First-principles data

According to BEEF-vdW, perovskite gadolinium scandate has a spin magnetic moment μS on the gadolinium atom of 6.82 Bohr magnetons.
According to vdW-DF2, pyrite-type manganese disulfide has a cell volume per atom of 19.9 Å³ per atom. In experiments on MnS2 (Pa-3), the volume is 18.76 Å³/atom (diffraction).
At the r2SCAN+rVV10 level, Fe2YbO4 (R-3m) shows a lattice constant a of 3.428 Å and a lattice parameter c of 24.893 Å. Experimentally, it has a = 3.45 Å.
At the optB86b-vdW level, CsCl-type rhodium aluminide shows a heat of formation of -1.07 eV/atom. As measured, it has a formation enthalpy of -212.7 kJ/mol, or -1.102 eV/atom (powder, direct synthesis calorimetry).
At the DFT (PBEsol) level, gray arsenic shows an isotropic modulus of rigidity of 40.7 GPa, an aggregate Young's modulus of 98.6 GPa, an orientation-averaged Poisson's ratio of 0.211, an elastic stiffness coefficient c11 of 150 GPa, an elastic stiffness coefficient c12 of 44.8 GPa and an elastic stiffness coefficient c13 of 30.6 GPa. Measurements on it find a Young's modulus of 39 GPa, a C11 of 123.6 GPa (295 K, quoted from Pace et al.), a C12 of 30.3 GPa (trigonal, single crystal, 298 K) and a C13 of 62.3 GPa (295 K, quoted from Pace et al.).
At the r2SCAN+rVV10 level, CsCl-type PdLu (Pm-3m) shows a cell volume per atom of 19.6 Å³ per atom. Experimentally, it has a volume of 19.91 Å³/atom (diffraction).
At the LAK level, AuYGe (P6_3mc) shows a cell volume per atom of 21.8 Å³ per atom. When AuYGe (P63mc) is measured, the volume is 20.52 Å³/atom (diffraction).
At the r2SCAN0 level, TaCl3 (C2/m) shows a heat of formation of -1.49 eV/atom. In the lab, TaCl3 (phase not stated) shows a formation enthalpy of -553.5 kJ/mol (298 K).
According to optB88-vdW, cesium silver bismuth bromide (Cs2AgBiBr6) (Fm-3m) has an isotropic modulus of rigidity of 9.74 GPa, an aggregate Young's modulus of 25.9 GPa, an orientation-averaged Poisson's ratio of 0.332, an elastic stiffness coefficient c11 of 44.8 GPa, an elastic stiffness coefficient c12 of 16.2 GPa and an elastic stiffness coefficient c13 of 16.2 GPa. Measurements on it find a Young's modulus of 22.6 GPa, a C11 of 44.5 GPa (by inelastic x-ray scattering, on a single crystal) and a C12 of 17.6 GPa (by inelastic x-ray scattering, on a single crystal).
According to G₀W₀@r2SCAN with spin-orbit coupling, spinel cadmium chromium sulfide (on the r2SCAN structure) has a computed energy gap of 1.91 eV. Experiment gives it an optical gap of 1.6 eV (spinel, 300 K, approximate).
At the BLYP level, pyrochlore ytterbium titanate shows a heat of formation of -3.16 eV/atom.
At the r2SCANh level, α-CsCl (Pm-3m) shows a computed smallest valence-to-conduction band separation at the same k-point of 6.63 eV. When it is measured, the band gap is 8.3 eV (CsCl type, mostly low-temperature values).
At the r2SCAN0 level, iron(II) iodide (FeI2) (P-3m1) shows a cell volume per atom of 34.1 Å³ per atom.
At the DFT (PBE) level, monoclinic gallium(III) sulfide shows a top Γ-point phonon frequency ν_max with the long-range dipole-dipole (LO-TO) correction of 409 1/cm. Experiment gives Ga2S3 (γ, F-43m) a zone-centre LO phonon of 10.8 THz, or 360 cm⁻¹ (298 K, infrared reflectivity).
At the diffusion Monte Carlo level, sodium tungstate (Na2WO4) (Fd-3m) (on the r2SCAN structure) shows a cohesive energy of 5.30 eV/atom.
At the AM05 level, rutile iron(II) fluoride shows an isotropic modulus of rigidity of 42.0 GPa, an aggregate Young's modulus of 112 GPa, an orientation-averaged Poisson's ratio of 0.330, an elastic stiffness coefficient c11 of 166 GPa, an elastic stiffness coefficient c12 of 69.5 GPa and an elastic stiffness coefficient c13 of 71.8 GPa. When it is measured, the C11 is 121.1 GPa (298 K), the C12 is 92.75 GPa (298 K) and the C13 is 93.04 GPa (1.5 K).